Computed values

Boltzmann equation in r2SCAN run on chalcopyrite copper gallium ditelluride finished: share of the lattice thermal conductivity that is tunnelling between modes at 300 K by the Boltzmann equation in r2SCAN = 1.30 %, ratio of the best direction's lattice thermal conductivity to the worst's at 300 K by the Boltzmann equation in r2SCAN = 1.00, lattice thermal conductivity in its worst direction at 300 K by the Boltzmann equation in r2SCAN = 11.82 W/(m K), mean width of the phonons, as a share of their frequency, at 300 K by the Boltzmann equation in r2SCAN = 1.01 %, mean lattice thermal conductivity in r2SCAN at 300 K = 11.85 W/(m K) [lab value: thermal conductivity = 6.7 W/(m K) (300 K, less the electrons' part, lattice part)]
Boltzmann equation in r2SCAN run on Ca2P2Se6 [P2_1/c] finished: share of the lattice thermal conductivity that is tunnelling between modes at 300 K by the Boltzmann equation in r2SCAN = 18.44 %, ratio of the best direction's lattice thermal conductivity to the worst's at 300 K by the Boltzmann equation in r2SCAN = 1.27, lattice thermal conductivity in its worst direction at 300 K by the Boltzmann equation in r2SCAN = 0.78 W/(m K), mean width of the phonons, as a share of their frequency, at 300 K by the Boltzmann equation in r2SCAN = 3.08 %, mean lattice thermal conductivity at 300 K by the Boltzmann equation in r2SCAN = 0.92 W/(m K), mean lattice thermal conductivity in r2SCAN at 300 K in grains of 20 nm = 0.555 W/(m K)
Boltzmann equation in r2SCAN run on SbO(AsO4) [P2_12_12_1] finished: share of the lattice thermal conductivity that is tunnelling between modes at 300 K by the Boltzmann equation in r2SCAN = 4.30 %, ratio of the best direction's lattice thermal conductivity to the worst's at 300 K by the Boltzmann equation in r2SCAN = 2.42, lattice thermal conductivity in its worst direction at 300 K by the Boltzmann equation in r2SCAN = 3.82 W/(m K), mean width of the phonons, as a share of their frequency, at 300 K by the Boltzmann equation in r2SCAN = 1.31 %, mean lattice thermal conductivity in r2SCAN at 300 K = 6.06 W/(m K)
Boltzmann equation in r2SCAN run on CaSeO3 (calcium selenite) [R-3] finished: share of the lattice thermal conductivity that is tunnelling between modes at 300 K by the Boltzmann equation in r2SCAN = 26.48 %, ratio of the best direction's lattice thermal conductivity to the worst's at 300 K by the Boltzmann equation in r2SCAN = 1.17, lattice thermal conductivity in its worst direction at 300 K by the Boltzmann equation in r2SCAN = 1.83 W/(m K), mean width of the phonons, as a share of their frequency, at 300 K by the Boltzmann equation in r2SCAN = 3.51 %, mean lattice thermal conductivity in r2SCAN at 300 K = 1.93 W/(m K)
Boltzmann equation in r2SCAN run on LaSc3Te6 [P2_1/m] finished: share of the lattice thermal conductivity that is tunnelling between modes at 300 K by the Boltzmann equation in r2SCAN = 12.95 %, ratio of the best direction's lattice thermal conductivity to the worst's at 300 K by the Boltzmann equation in r2SCAN = 2.37, lattice thermal conductivity in r2SCAN at 300 K in the worst direction = 0.96 W/(m K), mean width of the phonons, as a share of their frequency, at 300 K by the Boltzmann equation in r2SCAN = 2.06 %, mean lattice thermal conductivity at 300 K by the Boltzmann equation in r2SCAN = 1.55 W/(m K)
Boltzmann equation in r2SCAN run on Zn2HfO4 [C2/m] finished: share of the lattice thermal conductivity that is tunnelling between modes at 300 K by the Boltzmann equation in r2SCAN = 2.03 %, ratio of the best direction's lattice thermal conductivity to the worst's at 300 K by the Boltzmann equation in r2SCAN = 2.10, lattice thermal conductivity in its worst direction at 300 K by the Boltzmann equation in r2SCAN = 8.01 W/(m K), mean width of the phonons, as a share of their frequency, at 300 K by the Boltzmann equation in r2SCAN = 2.21 %, mean lattice thermal conductivity in r2SCAN at 300 K = 12.36 W/(m K)
Boltzmann equation in r2SCAN run on alpha-aluminum(III) oxide [R-3c] finished: share of the lattice thermal conductivity that is tunnelling between modes at 300 K by the Boltzmann equation in r2SCAN = 1.71 %, ratio of the best direction's lattice thermal conductivity to the worst's at 300 K by the Boltzmann equation in r2SCAN = 1.10, lattice thermal conductivity in its worst direction at 300 K by the Boltzmann equation in r2SCAN = 34.64 W/(m K), mean width of the phonons, as a share of their frequency, at 300 K by the Boltzmann equation in r2SCAN = 0.73 %, mean lattice thermal conductivity in r2SCAN at 300 K = 35.8 W/(m K) [lab value: thermal conductivity = 0.35 W/(cm K) (sapphire, 300 K)]
Boltzmann equation in r2SCAN run on antifluorite dimagnesium silicide finished: share of the lattice thermal conductivity that is tunnelling between modes at 300 K by the Boltzmann equation in r2SCAN = 1.04 %, ratio of the best direction's lattice thermal conductivity to the worst's at 300 K by the Boltzmann equation in r2SCAN = 1.00, lattice thermal conductivity in r2SCAN at 300 K in the worst direction = 12.44 W/(m K), mean width of the phonons, as a share of their frequency, at 300 K by the Boltzmann equation in r2SCAN = 1.39 %, mean lattice thermal conductivity at 300 K by the Boltzmann equation in r2SCAN = 12.44 W/(m K) [lab value: thermal conductivity = 7.9 W/(m K) (300 K)]
Boltzmann equation in r2SCAN run on Cu2HgSiS4 [Pmn2_1] finished: share of the lattice thermal conductivity that is tunnelling between modes at 300 K by the Boltzmann equation in r2SCAN = 10.00 %, mean width of the phonons, as a share of their frequency, at 300 K by the Boltzmann equation in r2SCAN = 4.10 %, mean lattice thermal conductivity in r2SCAN at 300 K = 1.41 W/(m K)
Boltzmann equation in r2SCAN+rVV10 run on Al2BiAs [P-4m2] finished: share of the lattice thermal conductivity that is tunnelling between modes at 300 K by the Boltzmann equation in r2SCAN = 0.00 %, ratio of the best direction's lattice thermal conductivity to the worst's at 300 K by the Boltzmann equation in r2SCAN = 1.43, lattice thermal conductivity in its worst direction at 300 K by the Boltzmann equation in r2SCAN = 20.91 W/(m K), mean width of the phonons, as a share of their frequency, at 300 K by the Boltzmann equation in r2SCAN = 0.30 %, mean lattice thermal conductivity in r2SCAN with dispersion forces at 300 K = 26.9 W/(m K)
Boltzmann equation in r2SCAN+rVV10 run on Cd2Sn2As3P [C2] finished: share of the lattice thermal conductivity that is tunnelling between modes at 300 K by the Boltzmann equation in r2SCAN = 0.80 %, ratio of the best direction's lattice thermal conductivity to the worst's at 300 K by the Boltzmann equation in r2SCAN = 1.10, lattice thermal conductivity in its worst direction at 300 K by the Boltzmann equation in r2SCAN = 7.80 W/(m K), mean width of the phonons, as a share of their frequency, at 300 K by the Boltzmann equation in r2SCAN = 1.27 %, mean lattice thermal conductivity in r2SCAN with dispersion forces at 300 K = 8.2 W/(m K)
Boltzmann equation in r2SCAN+rVV10 run on HgGa4As4S [R3m] finished: share of the lattice thermal conductivity that is tunnelling between modes at 300 K by the Boltzmann equation in r2SCAN = 1.95 %, ratio of the best direction's lattice thermal conductivity to the worst's at 300 K by the Boltzmann equation in r2SCAN = 4.18, lattice thermal conductivity in its worst direction at 300 K by the Boltzmann equation in r2SCAN = 1.88 W/(m K), mean width of the phonons, as a share of their frequency, at 300 K by the Boltzmann equation in r2SCAN = 1.50 %, mean lattice thermal conductivity at 300 K by the Boltzmann equation in r2SCAN = 5.88 W/(m K), mean lattice thermal conductivity in r2SCAN with dispersion forces at 300 K in grains of 20 nm = 2.694 W/(m K)